## Ti5Ru6As, (001) film, about 13 Å thick (on the ordered crystal's own axes)
DFT (PBEsol) results
density of electronic states g(E) within roughly 0.2 eV on either side of the Fermi level: 0.652 states/eV per atom

## Cr8Ru [I4/mmm]
MACE-MPA-0 (machine-learned potential) results
VRH shear modulus G: 114.1 GPa
E_Hill: 287.5 GPa
C11: 376.1 GPa
C12: 113.5 GPa
C13: 105.9 GPa
C33: 391.1 GPa

## Mo3Al2C [P4132], Co substituting for Mo, 1 in 12
HISS results
density of electronic states g(E) within roughly 0.4 eV on either side of the Fermi level: 0.356 states/eV per atom

## CaCu2SiSe4 [I222]
r2SCAN meta-GGA results
hole effective mass (harmonic mean over directions): 0.327 m_e
highest Gamma-point phonon wavenumber of the calculated cell: 412.4 cm^-1

## Ti2NbMn3 [P4/mmm], neutral Nb vacancy, 24-atom cell, from the pure elements
r2SCAN+rVV10 results
remark: doubtful
formation energy E_f: 3.22 eV

## FeB [Cmcm]
DFT (PBEsol) results
atomic volume: 7.7 Å^3/atom
lab value: FeB (Pnma): volume 8.23 Å³/atom (300 K, diffraction)

## Nb3Ir4Zn [P4/mmm], (110) surface, 10.1 Å film
r2SCAN meta-GGA results
surface energy σ: 2.66 J m⁻²

## Ni3Sn [I4/mmm]
DFT (PBEsol) results
formation energy from the elements: -0.20 eV/atom
lab value: Ni3Sn (LT, P63/mmc): formation enthalpy -93.8 kJ/mol (298 K)